{"compound": "rhombohedral ordered Na0.5Li0.5SrCl3", "space_group": "R3", "method": "DFT-PBEsol", "enthalpy of formation [eV atom⁻¹]": -2.25}
{"compound": "tetragonal ordered Cs0.5Rb1.5Se", "space_group": "P-4m2", "method": "DFT-r2SCAN", "harmonic average of the effective mass of holes over crystal directions [m₀]": 2.278}
{"compound": "rhombohedral ordered ZnAl0.5In1.5O4", "space_group": "R-3m", "method": "DFT-PBEsol", "compression modulus [GPa]": 157}
{"compound": "orthorhombic CdSiAsP", "space_group": "I212121", "method": "DFT-r2SCAN", "enthalpy of formation [eV atom⁻¹]": -0.24}
{"compound": "cubic CdLu3N", "space_group": "Pm-3m", "method": "TM", "density of states within about 0.2 eV of the Fermi energy [states/eV per atom]": 0.769}
{"compound": "orthorhombic Ba2GeSe4", "space_group": "Ama2", "method": "DFT-PBEsol", "lowest zone-center optical phonon frequency (negative if imaginary) [cm⁻¹]": 29.74, "one-third of the trace of the high-frequency dielectric tensor": 6.286, "static refractive index n(0) averaged over directions": 2.507}
{"compound": "tetragonal HfPb2", "space_group": "P4/nmm", "system": "in the unit cell of HfSb2", "method": "DFT-PBEsol", "remark": "without LO-TO splitting", "top zone-centre optical mode [cm⁻¹]": 163}
{"compound": "Ge2Si", "space_group": "I41/amd", "system": "+1% biaxial strain in the (110) plane", "method": "DFT-HSE06", "calculated energy band gap [eV]": 0.93}
{"compound": "ZnAg2SiS4", "space_group": "Pmn21", "method": "DFT-r2SCAN", "density ρ [g/cm³]": 4.371, "average nearest-neighbor distance ⟨dNN⟩ [Å]": 2.254, "unit-cell edge length a [Å]": 7.321, "b [Å]": 7.045, "lattice constant c [Å]": 6.444, "mean bond length between the Ag site and its 4 nearest neighbours [Å]": 2.554, "measured": "ZnAg2SiS4 (monoclinic, Pc): density = 4.366 g/cm³ (calculated from X-ray cell)"}
{"compound": "β-arsenic telluride", "space_group": "R-3m", "system": "under biaxial strain of -1.6% in the (0001) plane", "method": "BEEF-vdW", "strain energy [meV/atom]": 3.775, "average in-plane normal stress (+ tensile, − compressive) [GPa]": -1.288}
{"compound": "Zn2SeTe", "space_group": "P3m1", "method": "DFT-r2SCAN", "harmonic average of the effective mass of holes over crystal directions [m₀]": 0.277}
{"compound": "CdCN2", "space_group": "R-3m", "system": "+3% biaxial strain in the (11-20) plane", "method": "DFT-r2SCAN", "lattice constant c [Å]": 15.02, "density ρ [g/cm³]": 4.628, "average nearest-neighbor distance ⟨dNN⟩ [Å]": 1.523, "minimum first-shell coordination distance d_min of Cd [Å]": 2.391, "d_max from Cd to its first coordination shell [Å]": 2.458, "strain perpendicular to the (11-20) plane [%]": -3.164, "measured": "unstrained CdCN2 (R-3m): a = 3.532, c = 14.555 Å (diffraction)"}
{"compound": "AuSbTe", "space_group": "C2/c", "method": "DFT-HSE06", "calculated Eg^dir [eV]": 0.799}
{"compound": "rhombohedral ordered InSe0.75S0.25", "space_group": "R3m", "system": "[11-20] axis strained uniaxially by -0.5%", "method": "optB88-vdW", "calculated energy band gap [eV]": 0.43}
{"compound": "K2HfWO6", "space_group": "Fm-3m", "method": "r2SCAN50", "calculated energy band gap [eV]": 6.62}
{"compound": "tetragonal LuCoSi", "space_group": "P4/nmm", "method": "SOGGA", "density of states within about 0.2 eV of the Fermi energy [states/eV per atom]": 0.765}
{"compound": "hexagonal SrAuSb", "space_group": "P-6m2", "method": "DFT-r2SCAN", "lowest zone-center optical phonon frequency (negative if imaginary) [cm⁻¹]": 35.87}
{"compound": "rhombohedral Zn3Al2S5Se", "space_group": "R3", "system": "under biaxial strain of -1.5% in the (0001) plane", "method": "MACE-MPA-0 (machine-learned potential)", "V/N [Å³/atom]": 21.5}
{"compound": "cubic YTiIrZn", "space_group": "F-43m", "method": "LAK", "enthalpy of formation [eV atom⁻¹]": -0.50}
{"compound": "delafossite YCuO2", "space_group": "R-3m", "system": "+2% strain along [11-20], no Poisson relaxation", "method": "PET-MAD-S 1.6+D3(BJ) (machine-learned potential)", "strain energy [meV/atom]": 3.520, "longitudinal stress in uniaxial tension (+) or compression (−) [GPa]": 3.716}
{"compound": "tetragonal Mg4IrCu", "space_group": "I422", "method": "DFT-PBEsol", "compression modulus [GPa]": 72}
{"compound": "ramsdellite titanium dioxide", "system": "under biaxial strain of -1.2% in the (100) plane", "method": "DFT-PBEsol", "strain energy [meV/atom]": 2.452, "average in-plane normal stress (+ tensile, − compressive) [GPa]": -2.889}
{"compound": "trigonal CaTlO6Cl", "space_group": "P312", "method": "DFT-PBEsol", "elastic tensor component C33 [GPa]": 109.0, "elastic tensor component C44 [GPa]": 25.60, "νH": 0.340, "speed of sound (longitudinal, polycrystalline) [km s⁻¹]": 4.985, "transverse sound velocity vt of the polycrystalline aggregate [km s⁻¹]": 2.456, "Debye temperature derived from elastic moduli [K]": 352.7}
{"compound": "rhombohedral ordered In0.75Al0.25P", "space_group": "R3m", "system": "in the unit cell of In3AlAs4", "method": "DD-r2SCANH+SOC", "calculated energy band gap [eV]": 1.30, "measured": "In0.75Al0.25P (alloy, P63mc): band gap = 2.05 eV (nanostructure, 300 K, cathodoluminescence)"}
{"compound": "Ir2Co5NiGe4", "space_group": "Fmm2", "method": "DFT-r2SCAN", "remark": "doubtful", "enthalpy of formation [eV atom⁻¹]": -0.04}
{"compound": "orthorhombic PtPd2", "space_group": "Cmcm", "system": "-4.5% strain along [001], no Poisson relaxation", "method": "AM05", "density of states within about 0.2 eV of the Fermi energy [states/eV per atom]": 1.810}
{"compound": "tetragonal Sr2Li2CoO2S2", "space_group": "I4/mmm", "system": "[001] axis strained uniaxially by -0.75%", "method": "DFT-HSE06", "largest atomic spin magnetic moment [μ_B]": 2.431}
{"compound": "tetragonal Nb2Pt", "space_group": "I4/mcm", "system": "under biaxial strain of -0.8% in the (001) plane", "method": "MS-PBEl", "density of states within about 0.2 eV of the Fermi energy [states/eV per atom]": 0.849, "strain energy [meV/atom]": 3.597, "average in-plane normal stress (+ tensile, − compressive) [GPa]": -3.805}
{"compound": "monoclinic Cu4Ni", "space_group": "C2/m", "system": "in the unit cell of Cu4Al", "method": "DFT-r2SCAN", "intrinsic resistivity at 300 K [μΩ·cm]": 2.9, "measured": "unstrained Cu0.8Ni0.2 (alloy, Fm-3m): resistivity = 26 μΩ cm (295 K, as received)"}
{"compound": "trigonal Hf3MoSe5Te3", "space_group": "P3m1", "method": "r2SCAN+rVV10", "density ρ [g/cm³]": 7.559, "average nearest-neighbor distance ⟨dNN⟩ [Å]": 2.705, "unit-cell edge length a [Å]": 3.730, "lattice constant c [Å]": 25.68, "mean bond length between the Mo site and its 6 nearest neighbours [Å]": 2.682}
{"compound": "rhombohedral CoI3", "space_group": "R-3", "method": "rVV10", "lowest zone-center optical phonon frequency (negative if imaginary) [cm⁻¹]": 58.32}
{"compound": "orthorhombic TaGeSi", "space_group": "Fdd2", "method": "DFT-PBEsol", "e-ph coupling constant": 0.464, "mean free path of electrons at room temperature [nm]": 6.585}